Calculated properties

With PET-OMAD-S (machine-learned potential), we obtain for trigonal CaGaSnH in No. 156 a volume of 19.5 Å³ per atom. When CaGaSnH (P3m1) is measured, the volume is 20.68 Å³/atom (diffraction).
Calculations on trigonal ordered Ga0.5Al0.5N in No. 156 ((0001) biaxial strain, ε = -1.2%) with optB88-vdW yield a mean electron effective mass of 0.24 electron masses.
With r2SCAN meta-GGA, we obtain for cubic NaAg2 in No. 227 ((001) biaxial strain, ε = +1%) a resistivity times mean free path, ρλ (along c) of 13.68 10⁻¹⁶ Ω m².
Calculations on pyrite-type osmium diselenide with vdW-DF-cx yield a calculated band gap of 0.00 eV.
Calculations on tetragonal Hf2CuAl in No. 123 with PET-OMat-S (machine-learned potential) (remark: without LO-TO splitting) yield a highest zone-center phonon frequency of 283 cm⁻¹.
With GGA-PBEsol, we obtain for hcp Mg in P63/mmc (+4.5% biaxial strain in the (10-10) plane, other dimensions held) a resistivity at 300 K of 4.6 μΩ cm. In the lab, unstrained Mg (P63/mmc) shows a resistivity of 4.35 μΩ cm (293 K, electrical conductivity).
With GGA-PBEsol, we obtain for half-Heusler ScPdSb a formation energy of -1.07 eV per atom.
With GGA-PBEsol, we obtain for pyrite FeS2 in Pa-3 a calculated smallest direct gap of 0.360 eV.
With GGA-PBEsol, we obtain for wurtzite AlN in P63mc a volume of 10.5 Å³ per atom. In the lab, it shows a volume of 10.43 Å³/atom (diffraction).
With PBE+rVV10L, we obtain for CaF2-type cobalt disilicide (+0.75% [001] uniaxial strain) a density of states within about 0.2 eV of the Fermi level of 0.349 states/eV per atom, a mean Fermi velocity of 7.378 10⁵ m/s, an energy relative to the unstrained cell of 0.256 meV/atom and a uniaxial stress, positive in tension of 0.912 GPa.
With r2SCAN meta-GGA, we obtain for epsilon-titanium hydride a resistivity from phonons at 300 K (in the basal plane) of 23.13 μΩ cm, a resistivity from phonons at 300 K (along c) of 21.54 μΩ cm, an electron-phonon coupling constant λ of 0.243 and an electrons' mean free path at 300 K of 7.793 nm. In experiments on TiH2 (Fm-3m), the resistivity is 71 μΩ cm (polycrystal, 298 K, AC impedance at 10 Hz).
Calculations on PtCu3 in Pm-3m with r2SCAN meta-GGA (remark: doubtful: it includes the strain energy of another functional's geometry) yield a formation energy of -0.15 eV per atom. Measurements on it find a formation enthalpy of -43.2 kJ/mol.
With r2SCAN meta-GGA, we obtain for rhombohedral K2CaC2O6 in No. 166 a lattice constant a of 5.396 Å, a lattice constant c of 17.97 Å, a density of 2.620 g/cm³ and a mean distance to the nearest neighbour of 1.665 Å. In the lab, it shows a = 5.38, c = 18.12 Å (X-ray diffraction) and a density of 2.61 g/cm³ (bütschliite, X-ray density).
With r2SCAN meta-GGA, we obtain for rocksalt tantalum carbide a density of states within about 0.4 eV of the Fermi level of 0.301 states/eV per atom, a Drude plasma energy (mean over directions) of 8.436 eV and a resistivity times mean free path, ρλ (mean over directions) of 7.005 10⁻¹⁶ Ω m². When TaC (Fm-3m) is measured, the plasma energy is 7.9 eV (fit to optical phase data).
With DFT-LDA, we obtain for cubic lutetium dihydride a lowest optical phonon at the zone centre (negative if imaginary) of 1024 cm⁻¹.
Calculations on rhombohedral LiOsO3 (lithium osmate) in No. 161 (cell parameters taken from LiNbO3) with GGA-PBEsol yield a mean distance to the nearest neighbour of 1.976 Å and a mean distance from the Os site to its 6 nearest neighbours of 1.973 Å.
With GGA-PBEsol, we obtain for rhombohedral ordered In0.5Ga0.5N in No. 166 ((0001) biaxial strain, ε = -3%) a transverse speed of sound in a polycrystal of 3.968 km/s and an elastic Debye temperature of 600.7 K.
Calculations on SrPbTe2 in P4/mmm with GGA-PBEsol yield a density of 6.532 g/cm³, a mean distance to the nearest neighbour of 3.265 Å, a mean distance from Sr to its 6 nearest neighbours of 3.270 Å and a mean distance from Pb to its 6 nearest neighbours of 3.270 Å.
With DFT-LDA, we obtain for tetragonal PbTiO3 (lead titanate) in No. 99 a hole mass (harmonic mean over directions) of 0.463 m_e.
With r2SCAN meta-GGA, we obtain for ZnSe (zinc selenide) (cell parameters taken from ZnS) a hole mass (harmonic mean over directions) of 0.290 m_e. When unstrained ZnSe (zincblende, F-43m) is measured, the hole mass is 0.6 m_e (300 K).
Calculations on trigonal ordered Sc0.5Al0.5N in No. 156 with AM05 yield a calculated band gap of 3.24 eV.
With GGA-PBEsol, we obtain for rhombohedral CaHgO2 in No. 166 a long-wavelength refractive index (mean over directions) of 2.068 and a birefringence (extraordinary less ordinary index) of 0.319.
Calculations on calcite-type aluminum orthoborate with GW (G₀W₀@PBEsol) yield a calculated smallest direct gap of 8.732 eV.
With GGA-PBE, we obtain for rock-salt TiN in Fm-3m (-3.6% uniaxial strain along [110]) a volume of 9.4 Å³ per atom. In the lab, unstrained TiN (Fm-3m) shows a volume of 9.51 Å³/atom (diffraction).